DFT (PBEsol) gives BiKSSe (11-20) (R3m) (4.2 Å thick layer) a calculated Eg (direct) of 2.332 eV.

N12-SX predicts that a (11-20)-oriented film of TlScGeCl6 (~10 Å thick, indexed on the ordered crystal's axes, outermost Cl replaced by F) has a calculated Eg (direct) of 4.244 eV.

HSEsol predicts that InAgMg2S4 (010) (Cm) (4.1 Å thick layer) has a calculated Eg (direct) of 3.134 eV.

Experimentally, Bi0.5Y0.5VO4 (alloy, I41/amd) has a band gap of 2.7 eV (diffuse reflectance onset). SOGGA gives V2BiYO8 (I-4m2) a calculated Eg (direct) of 3.179 eV.

DFT (PBEsol) gives AgBGeO4 (100) (I-4) (4.9 Å thick layer) a calculated Eg (direct) of 2.410 eV.

GW (G0W0 from HSE06) predicts that an ultrathin sheet of ordered InTe0.5Se0.5 (P-3m1) (2-layer slab) has a calculated Eg (direct) of 2.206 eV.

DFT (PBEsol) gives the (101) surface of K2SCl4Br2 (I4/m) (17.0 Å film) a calculated Eg (direct) of 1.831 eV.

DFT-LDA gives the (001) surface of SnZnO2 (P-1) (4.4 Å film) a calculated Eg (direct) of 2.329 eV.

DFT (PBEsol) gives AlB2N2P (I-4m2) a calculated Eg (direct) of 1.100 eV.

HISS+SOC gives Ga2Cs2As2O (C2/m) a calculated Eg (direct) of 1.930 eV.

HLE17 predicts that ZnBeTe2 (Pna21) has a calculated Eg (direct) of 2.651 eV.

WC gives PdSrF6 (11-20) (R-3m) (14.5 Å thick layer) a calculated Eg (direct) of 1.861 eV.